Q: What does vdW-DF give for ZrNb3Pt8 in Immm, No. 71?
A: The DOS near E_F (about ±0.4 eV) is 0.435 states/eV per atom.

Q: What does LDA give for Cs5CuAs2 in R-3m, No. 166 (remark: doubtful: it includes the strain energy of another functional's geometry)?
A: The enthalpy of formation is -0.35 eV/atom.

Task: estimate the MACE-MPA-0 (machine-learned potential) result for Hf4TiVN4 in Cm.
Answer: average volume per atom 12.9 Å³ per atom

Task: estimate the r²SCAN result for Cu4Ag3Sn3 in P3m1, No. 156 ((0001)-plane biaxial strain: -1.5%).
Answer: cell length a 4.128 Å, unit cell dimension c 12.53 Å, mass density 8.387 g cm⁻³, mean nearest-neighbour distance 2.566 Å, smallest first-neighbour distance of copper 2.429 Å and distance from Cu to its farthest first-shell neighbor 2.755 Å

Q: What does PBEsol give for Cu7Cd in Fm-3m (at 10 GPa)?
A: The DOS near E_F (about ±0.2 eV) is 0.300 states/eV per atom.

Task: estimate the r²SCAN result for Zr2CoIn8 in P4/mmm, No. 123.
Answer: DOS near E_F (about ±0.4 eV) 0.425 states/eV per atom

Q: What does LAK give for ZrTi2PdSi4 in Pm, No. 6?
A: The computed VBM–CBM gap is 0.00 eV.

Q: What does r²SCAN give for Hf3ZrN2Te2 in P3m1, No. 156?
A: The computed VBM–CBM gap is 0.00 eV.

Task: estimate the HSE06 result for Mg2Be2ZnTe5 in R3m (remark: doubtful: it includes the strain energy of another functional's geometry).
Answer: enthalpy of formation -0.36 eV/atom

Q: What does r²SCAN+D3(BJ) give for AuInF5 in P4/n, No. 85?
A: The average volume per atom is 14.9 Å³ per atom.

Task: estimate the MS1 result for IrN2 in P21/c (-0.5% uniaxial strain along [010]).
Answer: orientationally averaged effective hole mass (harmonic average) 0.404 mₑ

Q: What does HSE06 give for Nb3Zn2 in I4/mmm, No. 139?
A: The computed VBM–CBM gap is 0.00 eV.

Q: What does SOGGA give for VCo3 in Pm-3m (+1% biaxial strain in the (111) plane)?
A: The DOS near E_F (about ±0.2 eV) is 0.889 states/eV per atom, the average v_F is 2.707 10⁵ m/s, the E(ε) − E(0) is 4.093 meV/atom and the mean biaxial stress (tension positive) is 6.244 GPa.

As measured, Cr2P2O7 (C2/c) has a volume of 11.83 Å³/atom (140 K, diffraction).
Q: What does r²SCAN give for thortveitite-type Cr2P2O7?
A: The average volume per atom is 11.7 Å³ per atom.

Task: estimate the MS-B86bl result for Na3Ga in P4/mmm, No. 123.
Answer: enthalpy of formation 0.06 eV/atom

Q: What does HSE06 give for HfTi5C4 in P3m1, No. 156 (P = 16 GPa)?
A: The average volume per atom is 11.6 Å³ per atom.

Task: estimate the PBEsol result for Cs2MnF4 in I4/mmm, No. 139.
Answer: largest atomic spin magnetic moment 4.116 Bohr magnetons

Task: estimate the PET-OMat-S (machine-learned potential) result for Ag4InSn2Sb in I4/mmm, No. 139 (remark: without LO-TO splitting).
Answer: highest phonon wavenumber at q = 0 (without LO–TO splitting) 120 cm⁻¹

Task: estimate the CHGNet 0.3.0 (machine-learned potential) result for MnTeS2 in R-3m, No. 166 (+2% biaxial strain in (0001), no Poisson relaxation).
Answer: E(ε) − E(0) 4.020 meV/atom and mean biaxial stress (tension positive) 1.505 GPa

Task: estimate the r²SCAN result for Cu2LaYS4 in I-4m2, No. 119.
Answer: electron band mass 1.02 mₑ

Task: estimate the LDA (VWN) result for CrAu2 in I4/mmm, No. 139 (uniaxial strain ε = +1.2% along [001]).
Answer: net magnetization 0.00 μB/atom

Task: estimate the PBEsol result for NbMn2S6 in C2/m, No. 12.
Answer: net magnetization 0.58 μB/atom

Q: What does r²SCAN give for MnFe6Pt in Pmm2, No. 25 (fixed MnFe6Ni cell)?
A: The mean nearest-neighbour distance is 2.442 Å and the average distance from the Pt site to its 8 nearest neighbors is 2.531 Å.

Task: estimate the rev-vdW-DF2 result for WV2MoSe8 in Cm, No. 8 ((100)-plane biaxial strain: -2.4%).
Answer: average volume per atom 19.4 Å³ per atom